Simulation summary

PdRb2C2 (P-3m1, No. 164) by GGA-PBEsol => theoretical bandgap 1.51 eV; vs expt.: optical gap 2.77 eV (at the absorption edge's inflection point, at an unstated temperature, by diffuse reflectance, on a powder)
SrGeTa2O8 (C2/m, No. 12), same cell size and shape as SrGeV2O8 by HSE => theoretical bandgap 5.98 eV
RuNi2Al3 (P4/mmm) by AM05 => theoretical bandgap 0.00 eV
Bi4Rh4Se3S (R3, No. 146), +1.6% strain along [11-20], no Poisson relaxation by evGW0@PBEsol => theoretical bandgap 0.64 eV
ordered Ga0.8Al0.2As (I-4, No. 82) by GGA-PBEsol (remark: doubtful: two programs disagree under PBEsol) => theoretical bandgap 0.73 eV; vs expt.: Ga0.8Al0.2As (alloy, F-43m): band gap 1.76 eV (film, low temperature, -400 mV bias, photocurrent onset)
2H-WTe2, (0001) biaxial strain, ε = +0.8% by GW (G0W0@HSE06) => theoretical bandgap 1.25 eV; vs expt.: WTe2 (1T' monolayer, Pmn21): band gap 0.06 eV (monolayer, film, ARPES)
Ti2Hf2CN3 (P-3m1, No. 164), same cell size and shape as Hf2Zr2CN3 by HSE03 => theoretical bandgap 0.00 eV
CdMg2O3 (P-3m1, No. 164) by GLLB-SC => theoretical bandgap 4.09 eV
LuBa2SbO6 (Fm-3m, No. 225) by r²SCAN-L => theoretical bandgap 3.82 eV
Mg2Na2Si2O7 (P-31m, No. 162) by PBE0 => theoretical bandgap 6.61 eV
GaTa2C MAX phase, +2.4% biaxial strain in (0001), no Poisson relaxation by HSE => theoretical bandgap 0.00 eV
Ag2HgSnTe4 (I-42m) by vdW-DF2 => theoretical bandgap 0.00 eV
CrTaSiC3 (P3m1, No. 156) by HISS => theoretical bandgap 0.00 eV
ZrHfGe2O8 (I-4m2, No. 119), (100) biaxial strain, ε = -0.8% by DD-r²SCANH => theoretical bandgap 7.57 eV
Pt4LaSr (C2/m, No. 12) by HISS => theoretical bandgap 0.00 eV
HgCdSTe (R3m, No. 160) by HISS => theoretical bandgap 0.24 eV
CaAg3Ga2 (Cmmm) by HSE => theoretical bandgap 0.00 eV
Al3GaP2Sb2 (P-4m2, No. 115), +2% strain along [001], no Poisson relaxation by DSH => theoretical bandgap 1.58 eV
NiAl (P213) by HSE => theoretical bandgap 0.00 eV; vs expt.: NiAl (CsCl structure, Pm-3m): band gap 0 eV (metallic, no gap)
Pb2ZrSnO7 (C2, No. 5) by r²SCAN => theoretical bandgap 0.30 eV
BaB2HfO6 (R-3, No. 148), +2% strain along [11-20], no Poisson relaxation by HSE => theoretical bandgap 6.51 eV
MoMn3Ge2C2 (P3m1) by HSE (remark: doubtful: the cell isn't fully relaxed) => theoretical bandgap 0.00 eV
Ga2InAl2As5 (Cm, No. 8), +2.4% biaxial strain in (010), no Poisson relaxation by HSE => theoretical bandgap 1.08 eV
Mg4CdSSe4 (Imm2) by HSE => theoretical bandgap 3.28 eV